First-principles data

SnSSe (Cm)
functional: GGA-PBEsol
calculated electronic band gap: 0.38 eV
experiment: SnSSe (alloy, P-3m1): band gap 1.59 eV (nanostructure, diffuse reflectance)

orthorhombic TlYBr4 (Cmmm, orthorhombic), +2.25% strain along the [001] axis, no transverse cell relaxation
functional: LDA
calculated electronic band gap: 2.55 eV